First-principles data

With vdW-DF2, we obtain for TiRuAl (space group Cmcm) (remark: doubtful: it includes the strain energy of another functional's geometry) a formation energy per atom of -0.54 eV per atom.
Calculations on SrRhCl₆ (space group R3̄m) with SevenNet-l3i5 (machine-learned potential) (remark: doubtful: it relaxed to a cell whose proportions differ from the given one's by over 8%) yield a V/N of 31.2 A^3/atom.
With r2SCAN, we obtain for Zr₂Pt (space group Immm) a mean density of states in a window of roughly ±0.4 eV centred on EF of 0.561 states/eV per atom and a maximum phonon frequency at Γ (simulation cell) of 235.7 cm^-1.
With r2SCAN, we obtain for Al₅P₄As (space group I4̄m2) (-1.2% uniaxial strain parallel to [100]) a calculated Eg of 1.72 eV.
Calculations on RbYS2 (space group R-3m) (at 1 GPa) with PBEsol yield a relative volume variation of -2.028 %.
Calculations on CdCo₂P₂ (space group I4/mmm) (biaxial ε∥ = +1.5%, (100) plane) with optB88-vdW yield a V/N of 13.9 A^3/atom.
With r2SCAN, we obtain for LuScGa₄S₈ (space group C2/m) a mean density of states in a window of roughly ±0.4 eV centred on EF of 0.296 states/eV per atom, a GH of 26.94 GPa, a VRH-averaged elastic modulus E of 72.15 GPa, a Poisson's ratio (Voigt–Reuss–Hill average) of 0.339, a longitudinal sound velocity vl (polycrystalline) of 5.044 km/s and a transverse wave speed cT in a polycrystalline solid of 2.490 km/s.
Calculations on ZnSbP (space group I212121) with PBEsol yield a lowest optical phonon frequency at Γ (imaginary shown as negative) of 64.52 cm^-1.
With HSE06, we obtain for Li2Sc2STe3 (space group C2) (on the lattice of Li2In2STe3) a calculated smallest valence-to-conduction band gap at the same k-point of 2.765 eV.
With r2SCAN, we obtain for HfAu₂Ga (space group P4/mmm) a V/N of 18.1 A^3/atom.
Calculations on Mg₃HfTi₂Ir₃Al₃ (space group Imm2) with r2SCAN yield a formation energy per atom of -0.72 eV per atom.
With PET-MAD-S 1.6+D3(BJ) (machine-learned potential), we obtain for In₂Al₂PAs₃ (space group P4̄m2) (biaxial ε∥ = +1%, (110) plane) a lowest optical phonon frequency at Γ (imaginary shown as negative) of 60.14 cm^-1.
With PBEsol, we obtain for 10H-SiC (space group P3m1) (+1% biaxial strain in the (10-10) plane, other dimensions held) a static dielectric constant of 10.7. As measured, unstrained SiC (phase not stated) has a static permittivity of 10 (300 K).
With HSE06, we obtain for NbCoNiAl (space group F4̄3m) (+2% uniaxial strain parallel to [111]) a mean density of states in a window of roughly ±0.2 eV centred on EF of 0.397 states/eV per atom, a DOS spin polarization near EF of -5.23 % and a highest spin magnetic moment among all atomic sites of 1.817 μB.
Calculations on GaAlBN₃ (space group Imm2) with PBEsol yield an electron effective mass of 0.42 m_e.
Calculations on MoSSe (space group P2₁/m) with r2SCAN+rVV10 (remark: without LO-TO splitting) yield a highest-frequency Γ mode without LO–TO splitting of 453 cm^-1. In the lab, MoSSe (P3m1) shows a highest zone-centre phonon of 442 cm⁻¹ (film, 1 layer, 10 K, Raman).
With HSE06, we obtain for Ba6S5Te (space group C2/m) a V/N of 34.6 A^3/atom.
With r2SCAN, we obtain for Pt4Si3Ge (space group Pm) a formation energy per atom of -0.63 eV per atom.
Calculations on CaMgAgLa (space group Imm2) with PBEsol yield a ρ of 4.733 g/cm3, a mean distance to the closest neighbouring atom of 3.282 Å, an average distance from Mg to its 8 nearest neighbors of 3.285 Å and an average distance from Ag to its 8 nearest neighbors of 3.285 Å.
With r2SCAN+D3(BJ), we obtain for BiSAt (space group P21/m) (+3% uniaxial strain along [100]) a longest At bond length in the first coordination shell of 3.412 Å and a mean transverse normal strain of -0.695 %.
Calculations on KAsF6 (space group R-3) (+1.5% uniaxial strain along [0001]) with r2SCAN yield a mean transverse normal strain of -0.357 %.
With r2SCAN, we obtain for PbMg₄S₃Se₂ (space group C2/m) a formation energy per atom of -1.36 eV per atom.
With HSE06, we obtain for CuF₃ (space group R3̄c) (biaxial ε∥ = +1.2%, (101̄0) plane) a V/N of 12.0 A^3/atom.
Calculations on Mg₂Cd₂Se₃Te (space group Pm) with PBEsol (remark: doubtful) yield an ε∞ (isotropic average) of 6.297 and an orientationally averaged refractive index in the long-wavelength limit of 2.509.
Calculations on Ti2PtCuAl2 (space group P-6m2) with r2SCAN+SOC yield a formation energy per atom of -0.64 eV per atom.
With WC, we obtain for CaYSi₂ (space group Amm2) a mean density of states in a window of roughly ±0.2 eV centred on EF of 0.569 states/eV per atom and a ⟨vF⟩ of 3.413 10⁵ m/s.
With rVV10, we obtain for HfSn₂S₅Se (space group Cm) (remark: without LO-TO splitting) a highest-frequency Γ mode without LO–TO splitting of 309 cm^-1.
With BEEF-vdW, we obtain for Ni₃Au₂Bi (space group P6̄m2) a formation energy per atom of 0.10 eV per atom.
With r2SCAN, we obtain for hcp Lu (biaxial ε∥ = +3%, (112̄0) plane) (remark: without LO-TO splitting) a highest-frequency Γ mode without LO–TO splitting of 114 cm^-1.
With r2SCAN, we obtain for Nb₄SnC₂P (space group P6̄m2) a formation energy per atom of -0.73 eV per atom.
Calculations on TiNbN (space group P4/nmm) with WC yield a mean density of states in a window of roughly ±0.2 eV centred on EF of 0.521 states/eV per atom.
Calculations on Y₂Pt₃PdSi₂ (space group P3m1) with AM05 yield a formation energy per atom of -1.06 eV per atom.